DFT results

r2SCANh run on tetragonal MgSrRb2Sb2 (P-4m2) finished: theoretical band gap = 1.84 eV
PBEsol run on orthorhombic In2NaI3 (Immm), under biaxial strain of -1.5% in the (010) plane finished: static k value = 16.9
PBEsol run on orthorhombic InLaOSe2 (Aem2) finished: E_f = -1.82 eV atom⁻¹
HISS run on monoclinic SnHfO4 (C2/m) finished: theoretical minimum vertical band gap = 5.861 eV
WC run on tetragonal AuKC2 (P42/mmc), under biaxial strain of +2.4% in the (001) plane, other dimensions fixed finished: strain energy per atom = 18.48 meV atom⁻¹, mean in-plane normal stress in the tension-positive convention = 4.806 GPa
HISS+SOC run on Ba2RhPd (R3m), +2.25% uniaxial strain along [1-100], other dimensions held finished: electronic DOS in a window of about ±0.2 eV centered on the Fermi energy = 0.552 states/eV per atom, average Fermi velocity = 3.357 10⁵ m/s, strain energy per atom = 3.274 meV atom⁻¹, longitudinal stress in uniaxial tension (+) or compression (−) = 1.104 GPa
r2SCAN+rVV10 run on ω-Fe finished: electronic DOS in a window of about ±0.2 eV centered on the Fermi energy = 0.649 states/eV per atom, average Fermi velocity = 4.552 10⁵ m/s, near-EF spin polarization = -59.70 %, maximum site-projected spin moment = 2.949 Bohr magnetons; vs measured: Fe (γ (fcc), Fm-3m): ordered moment 0.7 μB (for Fe, approximate, metastable γ-Fe at low temperature)
HISS run on tetragonal Cu4Au (I4/m) (remark: without LO-TO splitting) finished: highest optical phonon frequency at Γ = 197 cm^-1
HSE06 run on monoclinic AlCdCuS3 (Cm), under biaxial strain of +2% in the (001) plane, other dimensions fixed finished: mean NN distance = 2.327 angstrom, shortest Cd–neighbor distance in the first coordination shell = 2.538 angstrom, largest Cd–ligand distance in the first coordination shell = 2.619 angstrom
r²SCAN run on tetragonal Mo3ZrC4 (I4/mmm) finished: cell volume per atom = 10.9 Å³/atom
PBEsol run on trigonal Al3P2As (P3m1) finished: E_f = -0.52 eV atom⁻¹
r²SCAN run on chalcopyrite Ga0.5Al0.5N (remark: without LO-TO splitting) finished: highest optical phonon frequency at Γ = 730 cm^-1
r²SCAN run on orthorhombic AlAgTe2 (Pmn21), under biaxial strain of -1.6% in the (100) plane (remark: without LO-TO splitting) finished: highest optical phonon frequency at Γ = 364 cm^-1
HSE06 run on tetragonal AlAgAu2 (P4/mmm) finished: K0 = 121 GPa
optB88-vdW run on rhombohedral Ca4N2BrI (R-3m) finished: electron effective mass = 0.58 m₀
r2SCAN+D3(BJ) run on monoclinic H2HgF4 (C2/m), at 6 gigapascals (remark: doubtful: two programs disagree under rVV10; without LO-TO splitting) finished: highest optical phonon frequency at Γ = 2055 cm^-1
LAK run on orthorhombic Al2Ni3Y (Cmmm) finished: electronic DOS in a window of about ±0.2 eV centered on the Fermi energy = 0.713 states/eV per atom
HSE03 run on trigonal Ga2In2Sb3As (P3m1) finished: theoretical band gap = 0.00 eV
LDA run on cubic AuScGe (F-43m), +0.8% uniaxial deformation along [111] finished: cell volume per atom = 19.4 Å³/atom; vs measured: unstrained AuScGe (P63mc): volume 18.34 Å³/atom (diffraction)
B1WC run on triclinic Ga2HgSeTe3 (P1) finished: theoretical band gap = 1.47 eV
SCAN+rVV10 run on cubic TaLiO3 (Pm-3m) finished: cell volume per atom = 12.0 Å³/atom; vs measured: TaLiO3 (R3c): volume 10.57 Å³/atom (293 K, diffraction)
PBEsol run on rhombohedral ordered Cd0.6Mg0.4Te (R3m) (remark: without LO-TO splitting) finished: highest optical phonon frequency at Γ = 268 cm^-1
LDA run on trigonal TiAgKF6 (P312) finished: E_f = -2.92 eV atom⁻¹
HSE06 run on orthorhombic BaO3 (Aea2), at 7.5 gigapascals finished: theoretical minimum vertical band gap = 4.947 eV